According to DFT (LDA), Cs2PbCl2At2 (I4/mmm) (-1% uniaxial strain along [110]) has a volume of 40.9 Å³ per atom.
At the CAM-B3LYP level, Al₃NPAs (P3m1, #156) (under uniaxial strain of +2% in the [11̄00] direction) shows a volume of 17.7 Å³ per atom.
According to optB88-vdW, HfTiSn₂ intermetallic (P4/mmm, #123) has a density of states within about 0.2 eV of the Fermi level of 0.544 states/eV per atom and a mean Fermi velocity of 4.345 10⁵ m/s.
At the DFT (r2SCAN) level, BaSbO₃ (R3̄, #148) (remark: doubtful: two programs disagree under PBEsol) shows a calculated band gap of 1.06 eV. Measurements on BaSbO3 (breathing-distorted cubic perovskite, Fm-3m) find a smallest direct gap of 2.54 eV (powder, 300 K, diffuse reflectance spectroscopy).
At the PET-OMat-S (machine-learned potential) level, Y2Ru3Ni (R-3m) shows an energy of formation of -0.34 eV per atom.
According to DFT (PBEsol), CuIn intermetallic (P6₃/mmc, #194) (under uniaxial strain of -3% in the [11̄00] direction) has a volume of 18.1 Å³ per atom.
At the PET-OMAD-S (machine-learned potential) level, fcc Ag shows a volume of 16.6 Å³ per atom. In experiments on it, the volume is 17.05 Å³/atom (293 K, diffraction).
At the hybrid DFT (HSE06) level, hcp Al (remark: without LO-TO splitting) shows a top optical phonon of 308 cm⁻¹.
At the HSE06+D3(BJ) level, zirconium titanium sulfide (ZrTiS₆) (Pm, #6) ([010], [001] shear strain component = +5.4%) shows a calculated smallest direct gap of 1.459 eV, an energy relative to the unstrained cell of 4.817 meV/atom and a shear stress of 1.484 GPa.
According to MACE-MPA-0 (machine-learned potential), IrRhZnGa (F-43m) has a shear modulus (Hill average) of 81.65 GPa, a Young's modulus (Hill average) of 215.2 GPa, an elastic constant C11 of 277.9 GPa, an elastic constant C12 of 156.0 GPa, an elastic constant C44 of 99.29 GPa and a Poisson's ratio (Hill average) of 0.318.
At the PBEsol+D3(BJ) level, CsRb2KS2 (P-4m2) (+2.4% uniaxial strain along [100]) shows an energy relative to the unstrained cell of 1.205 meV/atom and a uniaxial stress, positive in tension of 0.454 GPa.
According to r2SCAN+rVV10, Hf₂Zr₂VMoNi₂ (I4mm, #107) has a net moment of 0.34 μB per atom.